| Crystal | Space group | System | Method | Remark | Result | measured |
|---|---|---|---|---|---|---|
| ordered PuOI$_{0.5}$Cl$_{0.5}$ | No. 99 | - | sX-LDA | - | magnetic moment 1.67 μ_B/atom | - |
| ScTi$_3$ (001) | No. 59 | 10.4 Å thick | HISS | doubtful: it includes the strain energy of another functional's geometry | surface energy per unit area 1.82 J/m^2 | - |
| Co$_{12}$MoTaTi$_2$ | No. 42 | - | optPBE-vdW | - | mean density of states in a window of roughly ±0.4 eV centred on E$_F$ 1.181 states/eV per atom; spin polarization around the Fermi energy -39.95 %; maximum local spin moment 1.147 Bohr magnetons | - |
| Li5ReO6 | C2/m | Cd substituting for Li (site 1 of 3), 1 in 20 | r2SCAN+rVV10 | - | calculated largest spacing between adjacent energy levels near the Fermi level 1.838 eV; calculated HOMO-LUMO gap 0.031 eV | - |
| Al$_3$CuNiPt | No. 156 | neutral copper-on-platinum antisite defect (Cu$_{Pt}$), relative to the pure elements, supercell of 36 atoms | r2SCAN-L | doubtful: it includes the strain energy of another functional's geometry | energy of formation 1.60 eV | - |
| zinc-blende ZnS | F-43m | - | PET-OMAD-S (machine-learned potential) | - | atomic volume 19.2 Å³ per atom | volume 19.09 Å³/atom (diffraction) |
| antifluorite ORb$_2$ (110) | No. 225 | 14.2 Å thick | LDA | - | E$_{vac}$ − E$_{VBM}$ 1.93 eV | - |
| Ag$_3$AuLa$_4$ | No. 123 | - | r2SCAN | - | mean density of states in a window of roughly ±0.4 eV centred on E$_F$ 0.933 states/eV per atom | - |
| ordered Cd$_{0.5}$Hg$_{0.5}$S$_{0.5}$Se$_{0.5}$ | No. 31 | - | HSE06 | - | calculated band gap E$_g$ 0.89 eV | - |
| ordered Hg$_{0.4}$Zn$_{0.6}$Se$_{0.2}$S$_{0.4}$Te$_{0.4}$ | No. 8 | - | vdW-DF2 | - | ΔH$_f$ -0.41 eV atom⁻¹ | - |
| CoFe$_2$Ni$_3$ (10$\bar{1}$0) | No. 164 | 4.3 Å thick | HSE06 | doubtful: the cells may be in different spin or electronic states, so their differences needn't come from the stated change | workfunction 4.25 eV | - |
| Al$_3$CuTi$_2$ | No. 156 | neutral aluminum-on-titanium antisite defect (Al$_{Ti}$) (next to 3 Al, 3 Cu and 6 Ti), relative to the pure elements, supercell of 24 atoms | HSE06 | doubtful: it includes the strain energy of another functional's geometry | energy of formation -0.64 eV | - |